[PET-MAD-S 1.6 (machine-learned potential)] ordered Zr0.25Ti0.75O2 (P-4m2), +3% [001] uniaxial strain: energy relative to the unstrained cell = 4.070 meV/atom, uniaxial stress, positive in tension = 3.559 GPa
[PBE] Ta3MnGa2C (Fd-3m): largest spin moment on one atom = 2.150 μB
[r2SCAN] Mn4K2O7 (P-31m): largest spin moment on one atom = 4.290 μB
[PBEsol] Ga2PSb (Pmm2): volume = 24 Å³/atom
[PBE] AlScLa2O6 (P4/mmm), 6 GPa: hole mass (harmonic mean over directions) = 0.756 m_e
[PET-MAD-S 1.6 (machine-learned potential)] fluorite-type CoSi2, biaxially strained by -1.6% in the (001) plane: volume = 12 Å³/atom; vs measured: unstrained CoSi2 (Fm-3m): volume 12.87 Å³/atom (diffraction)
[MS2] SiIn (I-4m2) (remark: doubtful: it includes the strain energy of another functional's geometry): formation energy = 0.5 eV/atom
[r2SCAN] rutile GeO2 (P4_2/mnm): elastic constant C33 = 580.2 GPa, elastic constant C44 = 156.5 GPa, Poisson's ratio (Hill average) = 0.253, longitudinal speed of sound in a polycrystal = 8.455 km/s, transverse speed of sound in a polycrystal = 4.862 km/s, elastic Debye temperature = 763.9 K; vs measured: C33 599.4 GPa (single crystal, ultrasonics), C44 161.5 GPa (single crystal, ultrasonics), Poisson's ratio 0.256 (rutile, 293 K, Hill average of single-crystal elastic constants, ultrasonic pulse), longitudinal speed of sound 8.56 km/s (rutile, 293 K, Hill average of single-crystal elastic constants, ultrasonic pulse), transverse speed of sound 4.9 km/s (rutile, 298 K), Debye temperature 870 K (tetragonal)
[PBE] Nb2Ti5C3N4 (R3m): calculated band gap = 0.0 eV
[MACE-MPA-0 (machine-learned potential)] In5GaAs6 (Cm): shear modulus (Hill average) = 21.59 GPa, Young's modulus (Hill average) = 57.03 GPa, Poisson's ratio (Hill average) = 0.321, Vickers hardness (empirical estimate) = 3.261 GPa, longitudinal speed of sound in a polycrystal = 3.942 km/s, transverse speed of sound in a polycrystal = 2.026 km/s
[LDA] Se (Pbam), 1 GPa (remark: doubtful: it includes the strain energy of another functional's geometry): enthalpy relative to the C2/m structure = 37.57 meV/atom
[r2SCAN+rVV10] ReNbS2Te2 (P-6m2): density of states within about 0.2 eV of the Fermi level = 0.940 states/eV per atom
[PET-OMat-S (machine-learned potential)] SnHfS4 (Cmmm): volume = 23 Å³/atom
[MACE-MPA-0 (machine-learned potential)] CdMnTe2 (I-42d) (remark: not the ground state): formation energy = -0.3 eV/atom
[r2SCAN] GeSi11 (P-4m2), +3.6% biaxial (001) strain at constant perpendicular cell length: mean electron effective mass = 0.28 m_e
[PBEsol] θ-Al2O3 (C2/m), +3% biaxial strain in the (001) plane: mean in-plane stress, positive in tension = 11.37 GPa